Calculated properties

ordered Si$_{0.5}$Ge$_{0.5}$ [P$\bar{3}$m1] by LDA -> V/N 21 Å³ per atom
CoNiP [P4/nmm] by PBEsol -> formation energy per atom -0.6 eV/atom
Ti$_2$TaAlC$_2$ [P3m1] by PBEsol -> softest optical mode frequency at q = 0 (negative if unstable) 60.24 cm-1, phonon-induced electrical resistivity parallel to the basal plane at 300 K 26.10 μΩ cm, c-axis resistivity due to electron-phonon scattering at 300 K 75.83 μΩ cm, EPC constant λ 0.215, electron mean free path at 300 K 10.50 nm
HfTi$_2$SiC$_4$ [P3m1] by EV93 -> hole effective mass m$_h$* harmonically averaged over directions 1.362 m_e
ZrPd$_3$Au$_2$ [Cmmm] by HSE06 -> V/N 17 Å³ per atom
TaPt$_8$ [I4/mmm] by r2SCAN -> mass per unit volume 20.85 g/cm^3, mean nearest-neighbor separation 2.748 Å, cell length a 8.404 Å, unit-cell parameter c 3.929 Å, average Ta-site bond length (12 nearest neighbors) 2.758 Å
Ag4C2S5O [P1] by PBEsol -> formation energy per atom 0.0 eV/atom
CdZn$_2$S$_2$Te [P3m1] by PBEsol -> bulk modulus B$_0$ 60 GPa
BaSrICl$_3$ [R3m] by HSE06 -> computed band gap 5.8 eV
CaSiO3 [Imma] by PBEsol -> V/N 9 Å³ per atom [expt.: CaSiO3 (P-1): volume = 13.36 Å³/atom (diffraction)]
half-Heusler MgPtSb by PET-OMAD-S (machine-learned potential) -> V/N 21 Å³ per atom
InAl$_2$P$_2$Sb [Cm], +2.4% uniaxial deformation along [100] by PET-OMat-S (machine-learned potential) -> V/N 26 Å³ per atom
Rh2CuSn [Fm-3m], on the lattice of Rh2CuGe by HSEsol -> average DOS within approximately ±0.2 eV of the Fermi level 0.231 states/eV per atom, mean magnitude of the group velocity on the Fermi surface 8.927 10⁵ m/s
Tl$_2$MgSiS$_4$ [I$\bar{4}$2m] by r²SCAN+D3(BJ)-ATM+SOC -> m$_e$* 0.30 m_e
La3CuSnSe7 [P63] by HSE06 -> cell length a 10.77 Å, unit-cell parameter c 6.326 Å, mass per unit volume 6.018 g/cm^3, mean nearest-neighbor separation 2.589 Å [expt.: a = 10.721, c = 6.277 Å (hexagonal), density = 6.1208 g/cm³ (hexagonal, calculated from X-ray cell)]
hcp elemental cadmium, under an applied pressure of 6 GPa by PET-OMat-S (machine-learned potential) -> softest optical mode frequency at q = 0 (negative if unstable) 73.53 cm-1
NaAlAsH [P6$_3$mc], +1% uniaxial deformation along [11$\bar{2}$0] by G0W0+BSE -> refractive index at λ = 589 nm from the Bethe–Salpeter equation 2.811
KInSe$_2$ [P$\bar{3}$m1] by r2SCAN -> formation energy per atom -1.1 eV/atom
GaAl3N4 [P-43m], -1.5% biaxial strain in the (111) plane by HSE06 -> computed smallest valence-to-conduction band gap at the same k-point 4.608 eV [expt.: Al0.75Ga0.25N (alloy, wurtzite, P63mc): band gap = 5.25 eV (film, 300 K, deep-UV photoluminescence)]
Ti$_3$Mo$_4$ [R$\bar{3}$m] by HSE06 (remark: doubtful: it includes the strain energy of another functional's geometry) -> formation energy per atom -0.1 eV/atom
wurtzite-stannite MgCu$_2$SiSe$_4$, +6.75% shear, axes [010] and [100] by r2SCAN -> total energy per atom referenced to zero strain 7.553 meV/atom, tangential stress 1.634 GPa
silver aluminium diselenide [P4$_2$/m] by HSE06 -> computed band gap 3.4 eV [expt.: AgAlSe2 (I-42d): band gap = 2.5 eV]
Sr2PdAg [R3m] by PBEsol -> formation energy per atom -0.3 eV/atom
K$_2$SrCd$_2$S$_4$ [C2/m] by HSE06 -> computed smallest valence-to-conduction band gap at the same k-point 2.679 eV